{"compound": "In₂AuGaP₄", "space_group": "Pmm2, orthorhombic", "system": "biaxially strained by +1.2% in the (100) plane", "method": "PET-MAD-S 1.6 (machine-learned potential)", "volume [Å³ per atom]": 23.3}
{"compound": "paraelectric lithium tantalate", "method": "MACE-MPA-0 (machine-learned potential)", "remark": "without LO-TO splitting", "highest zone-center phonon [cm⁻¹]": 899}
{"compound": "ordered Ta₁.₅Nb₀.₅CN", "space_group": "P3m1, trigonal", "system": "[0001] axis strained by +2%, remaining dimensions unchanged", "method": "LDA", "density of states within about 0.2 eV of the Fermi level [states/eV per atom]": 0.606}
{"compound": "In₂CTe", "space_group": "R3m, rhombohedral", "system": "biaxially strained by +1% in the (0001) plane", "method": "PBE", "lowest optical phonon at the zone centre (negative if imaginary) [cm⁻¹]": 55.32}
{"compound": "A15 Ta₃Sn", "method": "PET-OMat-S (machine-learned potential)", "volume [Å³ per atom]": 18.8, "measured": "volume = 18.36 Å³/atom (diffraction)"}
{"compound": "Al₃Se₂S", "system": "sheet", "method": "PBE", "ionization energy [eV]": 5.92}
{"compound": "BiSbTe3", "system": "sheet", "method": "HSE06@PBE", "remark": "doubtful", "ionization energy [eV]": 5.24}
{"compound": "Pd₃Ni₄", "space_group": "R3̄m, rhombohedral", "system": "spin-paired calculation", "method": "PBEsol", "volume [Å³ per atom]": 12.3}
{"compound": "Pb₃SSe₂", "space_group": "Immm, orthorhombic", "method": "PBE", "calculated band gap [eV]": 0.44}
{"compound": "TiBiO₃", "space_group": "Pm3̄m, cubic", "method": "PBE", "magnetic moment [μB per atom]": 0.03}
{"compound": "rock-salt silver fluoride", "system": "biaxially strained by +0.75% in the (001) plane", "method": "PBE", "calculated band gap [eV]": 0.00, "measured": "unstrained AgF (rocksalt, Fm-3m): band gap = 2.8 eV (indirect)"}
{"compound": "ordered PbZr₀.₅Hf₀.₅O₃", "space_group": "R3m, rhombohedral", "method": "r²SCAN", "lattice constant a [Å]": 5.867, "lattice constant c [Å]": 14.57, "density [g/cm³]": 8.944, "mean distance to the nearest neighbour [Å]": 2.112}
{"compound": "body-centered tetragonal tin", "space_group": "I4/mmm, tetragonal", "system": "biaxially strained by +2.4% in the (110) plane", "method": "r²SCAN", "volume [Å³ per atom]": 27.7, "measured": "unstrained Sn (I4/mmm): volume = 29.51 Å³/atom (diffraction)"}
{"compound": "Lu8Te", "space_group": "P-62m", "system": "-2% uniaxial strain along [11-20]", "method": "r²SCAN", "density of states within about 0.2 eV of the Fermi level [states/eV per atom]": 0.835, "energy relative to the unstrained cell [meV/atom]": 3.182, "uniaxial stress, positive in tension [GPa]": -1.809}
{"compound": "ordered ZnSn₀.₅Si₀.₅O₃", "space_group": "R3, rhombohedral", "system": "biaxially strained by +3% in the (0001) plane", "method": "PBE", "strain normal to the (0001) plane [%]": -0.989}
{"compound": "SnGeSe4", "system": "sheet", "method": "HSE06+D3(BJ)", "calculated band gap [eV]": 0.89}